{"formula": "orthorhombic In₅GaN₆", "sg": "Pmm2", "xc": "DFT-PBE", "remark": "doubtful", "G_Hill [GPa]": 56.88, "aggregate Young's modulus Y (VRH) [GPa]": 148.5, "isotropic Poisson ratio (VRH)": 0.305, "empirically estimated Vickers hardness [GPa]": 8.589, "aggregate compressional wave velocity VP [km/s]": 5.555, "polycrystalline transverse sound velocity [km/s]": 2.940}
{"formula": "antifluorite dipotassium selenide", "sg": "Fm3̄m", "case": "+3% biaxial strain parallel to (001), zero out-of-plane strain", "xc": "DFT-PBEsol", "average electron effective mass [m_e]": 0.32}
{"formula": "monoclinic SnGeTe₂", "sg": "Cm", "case": "(100) in-plane biaxial strain of -1%", "xc": "DFT (LDA)", "average volume per atom [Å3/atom]": 27.7}
{"formula": "rock salt yttrium monosulphide", "sg": "Fm3̄m", "case": "constrained to the ErS lattice", "xc": "DFT-PBE", "remark": "without LO-TO splitting", "highest optical phonon frequency at Γ [1/cm]": 269}
{"formula": "Ag3Sb", "sg": "Pmm2", "case": "+1% biaxial strain in the (001) plane", "xc": "DFT (r2SCAN)", "calculated band gap Eg [eV]": 0.00, "experimental value": "unstrained Ag3Sb (phase not stated): band gap = 0 eV (metallic, no gap)"}
{"formula": "rhombohedral Cu₃TeS₃Cl", "sg": "R3m", "xc": "DFT-PBE", "average volume per atom [Å3/atom]": 20.6, "experimental value": "volume = 20.25 Å³/atom (diffraction)"}
{"formula": "orthorhombic Ba₂BiTaO₆", "sg": "Pmm2", "xc": "DFT-PBEsol", "remark": "doubtful", "lowest zone-center optical phonon frequency (negative if imaginary) [1/cm]": 33.09}
{"formula": "hexagonal HfMoN₂", "sg": "P6̄", "xc": "PW91", "calculated band gap Eg [eV]": 0.00}
{"formula": "BiSb₃Se₂Te₄", "case": "two-dimensional structure, uniaxially strained in-plane by +0.8%, normal to a shortest lattice vector", "xc": "DFT-PBE", "electron affinity (EA) [eV]": 4.35}
{"formula": "Mg2FeIr5B2", "sg": "P4/mbm", "xc": "DFT-PBE", "formation energy from the elements [eV per atom]": -0.42}
{"formula": "tetragonal HgBa₂CdO₄", "sg": "P4/mmm", "xc": "DFT-PBEsol", "mean nearest-neighbor separation [Å]": 2.225, "cell length a [Å]": 4.221, "lattice parameter c [Å]": 9.090, "average distance from the Cd site to its 4 nearest neighbors [Å]": 2.110}
{"formula": "VSe", "sg": "P63/mmc", "xc": "DFT-PBEsol", "remark": "not the ground state", "formation energy from the elements [eV per atom]": -0.51}
{"formula": "monoclinic Ta₂V₂CN₃", "sg": "C2/m", "xc": "DFT-PBEsol", "average volume per atom [Å3/atom]": 9.6}
{"formula": "hexagonal KCa₄AsO₃", "sg": "P6̄m2", "xc": "DFT-PBEsol", "harmonic mean of the directional hole effective masses [m_e]": 2.059}
{"formula": "Mo2RhPt", "sg": "P3m1", "xc": "DFT (r2SCAN)", "remark": "doubtful: it includes the strain energy of another functional's geometry", "formation energy from the elements [eV per atom]": 0.04}
{"formula": "trigonal Zr₂AgCu₃", "sg": "P3m1", "xc": "DFT-PBEsol", "formation energy from the elements [eV per atom]": 0.15}